Calculated properties

* In2Ga3AlAs6 (indium gallium aluminum arsenide) [P3m1, #156]: DFT-PBE V/N 25.6 Å³/atom
* hexagonal La2O3: DFT-r2SCAN V/N 16.4 Å³/atom; vs experiment: La2O3 (Ia-3): volume = 18.62 Å³/atom (diffraction)
* B6N5P [Cm, #8], biaxial ε_∥ = +2%, (010) plane: GFN1-xTB (tight binding) V/N 7.1 Å³/atom
* Ag: DFT-r2SCAN V/N 17.3 Å³/atom; vs experiment: volume = 17.05 Å³/atom (293 K, diffraction)
* ZnSnO2 (zinc tin oxide) [P21/m, #11]: DFT (LDA) V/N 14.4 Å³/atom
* rock-salt CdSe, under uniaxial strain of +3.6% in the [111] direction: DFT-PBE V/N 24.0 Å³/atom; vs experiment: unstrained CdSe (P63mc): volume = 28.05 Å³/atom (diffraction)
* Pd3CoGe2Si2 [Pm, #6]: PET-OMat-S (machine-learned potential) V/N 14.9 Å³/atom
* rock-salt CsCl [Fm-3m]: DFT-PBEsol V/N 41.1 Å³/atom; vs experiment: volume = 43.24 Å³/atom (diffraction)
* Ga5AlP6 (gallium aluminum phosphide) [Cm, #8], biaxial ε_∥ = +2%, (001) plane: GFN1-xTB (tight binding) V/N 23.0 Å³/atom
* Hg3Cd2S3Se2 [R3m, #160]: DFT (LDA) V/N 25.9 Å³/atom
* BAlPSb [R3m, #160], at p = 4 GPa: DFT-PBE V/N 17.5 Å³/atom
* hexagonal WC [P-6m2, #187]: DFT-PBE V/N 10.5 Å³/atom; vs experiment: volume = 10.32 Å³/atom (diffraction)
* Ir [Im-3m]: MACE-MPA-0 (machine-learned potential) V/N 15.4 Å³/atom; vs experiment: Ir (Fm-3m): volume = 14.15 Å³/atom (diffraction)
* Nb4InC3 (niobium indium carbide) [P63/mmc, #194], under uniaxial strain of +0.8% in the [0001] direction: DFT-PBEsol V/N 13.3 Å³/atom
* In4SbAs3 [P3m1], -1.6% biaxial strain in the (0001) plane: SevenNet-l3i5 (machine-learned potential) V/N 30.7 Å³/atom
* Ag-In-Sn compound Ag9InSn2 [P-6m2, #187], biaxial ε_∥ = +1.2%, (11-20) plane: DFT-PBE V/N 20.1 Å³/atom